Computed values

DFT (PBEsol) gives ferroelectric CsH2PO4 (ε_biax = -2.4% in the (001) plane, all other strains zero) (remark: doubtful; without LO-TO splitting) a top zone-centre optical mode of 2177 cm^-1. In the lab, unstrained CsH2PO4 (P21) shows a highest zone-centre phonon of 2680 cm⁻¹ (80 K, Raman). DFT (PBEsol) gives Mg5ZnO6 (P-3m1) an atomic volume of 9.4 Å³/atom. DFT-LDA predicts that cubic CdS (F-43m) has a hole effective mass m_h* harmonically averaged over directions of 0.253 mₑ, an isotropic shear modulus μ (Hill approximation) of 18.58 GPa, an E_VRH of 51.10 GPa, an elastic constant C11 of 81.68 GPa and an elastic constant C12 of 61.25 GPa. Measurements on CdS (P63mc) find a hole mass of 0.8 m_e (300 K) and a Young's modulus of 45 GPa. Measurements on CdS (hexagonal, P63mc) find a shear modulus of 15 GPa (293 K, polycrystal average from single-crystal data). PBE+D3(BJ) gives ordered ZrS1.5Te0.5 (P3m1) (ε_biax = +3% in the (0001) plane, all other strains zero) a mean nearest-neighbour distance of 2.654 Å, a shortest S–X distance (X in the first shell) of 2.543 Å and a first-shell S bond distance (max.) of 2.630 Å. DFT (PBEsol) gives NiCu3 (Cmmm) (biaxial ε_∥ = -2.4%, (100) plane) a density of electronic states g(E) within roughly 0.2 eV on either side of the Fermi level of 0.496 states/eV per atom, a ⟨v_F⟩ of 5.033 10⁵ m/s, a strain energy of 12.46 meV atom⁻¹ and a mean in-plane stress σ_∥ (positive = tensile) of -7.484 GPa. DFT (PBEsol) gives β′-ZnAg (Pm-3m) a Voigt-Reuss-Hill Poisson ratio ν_VRH of 0.388. DFT (PBE) gives HfWO5 (Pm) (+2.25% strain along [100], no Poisson relaxation) a strain energy of 3.929 meV atom⁻¹ and a uniaxial stress (tension positive) of 4.056 GPa. vdW-DF2 gives wurtzite GaN (P6_3mc) (biaxial ε_∥ = +0.75%, (0001) plane) a strain energy of 1.433 meV atom⁻¹ and a mean in-plane stress σ_∥ (positive = tensile) of 2.336 GPa. PET-MAD-S 1.6 (machine-learned potential) gives GaAl2BSb4 (P3m1) an E_f of 0.03 eV atom⁻¹. MACE-MPA-0 (machine-learned potential) predicts that TiAlN2 (P3m1) has an elastic constant C44 of 69.97 GPa, a Voigt-Reuss-Hill Poisson ratio ν_VRH of 0.325, a v_L (polycrystal) of 8.456 km s⁻¹, a polycrystalline transverse sound velocity of 4.304 km s⁻¹ and a Θ_D (elastic) of 640.4 K. SevenNet-l3i5 (machine-learned potential) predicts that CoHgAsBr (P3m1) has an elastic constant C44 of 3.70 GPa, a Voigt-Reuss-Hill Poisson ratio ν_VRH of 0.378, a v_L (polycrystal) of 2.251 km s⁻¹, a polycrystalline transverse sound velocity of 0.998 km s⁻¹ and a Θ_D (elastic) of 116.7 K. LAK gives ordered Ge0.125Si0.875 (R3) a density of electronic states g(E) within roughly 0.2 eV on either side of the Fermi level of 0.043 states/eV per atom. PBE+D3(BJ) predicts that HfPtSe4 (P2/m) (+1.5% strain along [001], no Poisson relaxation) has a mean nearest-neighbour distance of 2.578 Å, a shortest Pt–X distance (X in the first shell) of 2.546 Å and a first-shell Pt bond distance (max.) of 2.583 Å. DFT-LDA gives Ba2BiNbO6 (P4/mmm) (at 10 GPa) a density of electronic states g(E) within roughly 0.2 eV on either side of the Fermi level of 0.141 states/eV per atom. DFT (PBE) predicts that LaYAl2O6 (R32) (+2% [0001] uniaxial strain) has a strain energy of 4.187 meV atom⁻¹ and a uniaxial stress (tension positive) of 6.239 GPa. SevenNet-0 (machine-learned potential) predicts that Ta5ZrC3Si3 (Cm) has a K_0 of 195 GPa. r2SCAN+D4 gives ordered KBr0.75Cl0.25 (Im-3m) an elastic constant C44 of 7.13 GPa, a Voigt-Reuss-Hill Poisson ratio ν_VRH of 0.268, a v_L (polycrystal) of 3.438 km s⁻¹, a polycrystalline transverse sound velocity of 1.936 km s⁻¹ and a Θ_D (elastic) of 206.5 K. GFN1-xTB (tight binding) gives cubic BAs (F-43m) a calculated minimum direct band gap of 3.498 eV. When BAs (F-43m) is measured, the smallest direct gap is 4.12 eV (298 K, ellipsometry). MACE-MPA-0 (machine-learned potential) predicts that ordered Hf0.25Zr0.75O2 (P-4m2) has an E_f of -3.54 eV atom⁻¹. rigid-ion Morse (force field) predicts that ordered Mg0.75Zn0.25O (P-43m) (biaxial ε_∥ = -0.5%, (001) plane) has a strain energy of 0.123 meV atom⁻¹ and a mean in-plane stress σ_∥ (positive = tensile) of -0.330 GPa. PBE+D3(BJ) predicts that ordered AlTe0.25Se0.5S0.25 (P3m1) (ε_biax = +1.5% in the (0001) plane, all other strains zero) has a calculated minimum direct band gap of 1.358 eV. DFT (PBE) gives MoRu (P-6m2) a density of electronic states g(E) within roughly 0.2 eV on either side of the Fermi level of 0.915 states/eV per atom and a ⟨v_F⟩ of 5.012 10⁵ m/s. SevenNet-l3i5 (machine-learned potential) gives Rb3TiF7 (P4/mbm) an atomic volume of 18.9 Å³/atom. When Rb3TiF7 (P4/mbm) is measured, the volume is 18.28 Å³/atom (diffraction). SevenNet-l3i5 (machine-learned potential) predicts that HfNbO4 (R-3m) has an atomic volume of 10.8 Å³/atom.